DFT results

ordered Ga$_{0.8}$Al$_{0.2}$Bi (No. 82) | PBE (remark: doubtful) | electronic DOS in a window of about ±0.2 eV centered on the Fermi energy: 0.053 states/eV per atom
KAgTe (P4/nmm) | RPBE | effective mass of electrons: 0.16 m_0
TaWC$_2$ (No. 25) | PBE | E$_f$: -0.20 eV/atom
hcp Ni (No. 194) | SevenNet-0 (machine-learned potential) | Debye temperature Θ$_D$ from the average sound velocity: 464.6 K [lab value: Ni (phase not stated): Debye temperature = 375 K (100 to 300 K, calorimetric, chosen to fit specific heat at 100-300 K)]
CaMgS$_2$ (No. 166) | PBEsol | density: 2.695 g/cm^3 | average nearest-neighbor distance: 2.670 angstrom | unit cell dimension a: 3.828 angstrom | c: 18.71 angstrom | average distance from the Ca site to its 6 nearest neighbors: 2.781 angstrom
HfMo$_2$N$_3$ (No. 12) | r2SCAN (remark: doubtful: it includes the strain energy of another functional's geometry) | E$_f$: -0.82 eV/atom
α-Sr$_2$VO$_4$ (No. 139) | r2SCAN | electronic DOS in a window of about ±0.2 eV centered on the Fermi energy: 0.291 states/eV per atom | degree of spin polarisation around E$_F$: 97.96 % | highest spin moment of any atom: 0.997 μ_B
zinc-blende SnC | PBE | density: 6.628 g/cm^3 | average nearest-neighbor distance: 2.199 angstrom | unit cell dimension a: 5.079 angstrom | average distance from the Sn site to its 4 nearest neighbors: 2.199 angstrom
zinc-blende AlAs, uniaxial strain ∥ [001]: +3% | PBE+D3(BJ) | E$_{strained}$ − E$_{unstrained}$: 4.729 meV atom⁻¹ | axial stress under uniaxial loading (tensile positive): 2.316 GPa
NiAl$_7$ (No. 139) | PBEsol | electronic DOS in a window of about ±0.2 eV centered on the Fermi energy: 0.324 states/eV per atom
Li$_2$TaPO$_6$ (No. 83) | MACE-MPA-0+D3(BJ) (machine-learned potential) | volume: 9.6 Å³ per atom
Y2TaNbO8 (P2) | vdW-DF2 | hole eff. mass (directional harmonic avg.): 1.868 m_0
EuCa (No. 123) | r2SCAN (remark: not the ground state) | volume: 43.4 Å³ per atom
molybdite (MoO$_3$) | r2SCANh | computed E$_g$: 2.88 eV [lab value: band gap = 2.9 eV (direct)]
FeIr2Sn3 (Cmmm) | r2SCAN | net magnetization: 0.39 μ_B/atom
ordered PdNiSi$_{0.5}$Ge$_{1.5}$ (No. 6) | PBE | electronic DOS in a window of about ±0.2 eV centered on the Fermi energy: 0.294 states/eV per atom
Ca$_2$MgPdCu (No. 44) | PET-OMat-S (machine-learned potential) | volume: 23.0 Å³ per atom
LaYAl$_2$O$_6$ (No. 155), uniaxial strain ∥ [0001]: +1% | SevenNet-l3i5+D3(BJ) (machine-learned potential) | E$_{strained}$ − E$_{unstrained}$: 1.058 meV atom⁻¹ | axial stress under uniaxial loading (tensile positive): 3.184 GPa
ordered Mg$_{0.25}$Cd$_{0.25}$Hg$_{0.5}$S (No. 25) | PBE | E$_f$: -0.61 eV/atom
GeSi$_5$ (No. 119), at 2 gigapascals | GFN1-xTB (tight binding) | volume: 21.8 Å³ per atom
ScCu$_3$Ga$_2$O$_6$ (No. 12) | PBEsol | volume: 11.4 Å³ per atom
ThCdSe3 (Cmcm) | HSE06 | computed E$_g$ (direct): 1.731 eV
PbWO4 (I41/amd) | r2SCAN | volume: 17.3 Å³ per atom [lab value: PbWO4 (I41/a): volume = 15.28 Å³/atom (diffraction)]
LiCuBr$_2$ (No. 115) | PBE | computed E$_g$: 1.83 eV
Hf2V2Si3Ge (Pm), +0.8% biaxial strain in the (001) plane | SCAN | electronic DOS in a window of about ±0.2 eV centered on the Fermi energy: 0.510 states/eV per atom
ordered Cd$_{0.5}$Zn$_{0.5}$S$_{0.5}$Se$_{0.5}$ (No. 156) | LDA | E$_f$: -0.69 eV/atom
ordered In$_{0.5}$Al$_{0.25}$Ga$_{0.25}$P (No. 6) | PET-OMat-S (machine-learned potential) | E$_f$: -0.36 eV/atom
ordered InP$_{0.5}$As$_{0.5}$ (No. 115) | GW (G0W0 from PBE) | computed E$_g$ (direct): 0.783 eV
TiSn2SiO8 (P3m1), at 1 GPa | PET-MAD-S 1.6+D3(BJ) (machine-learned potential) | volume: 23.9 Å³ per atom
BiSb$_5$Se$_6$ (No. 156), fixed BiSb$_5$Te$_6$ cell | LDA (remark: doubtful) | electronic DOS in a window of about ±0.4 eV centered on the Fermi energy: 0.151 states/eV per atom
BiSbTe$_3$ (No. 12) | r2SCAN+rVV10 (remark: doubtful: it includes the strain energy of another functional's geometry) | E$_f$: -0.13 eV/atom
NbCrC (No. 156) | PBEsol | Debye temperature Θ$_D$ from the average sound velocity: 602.2 K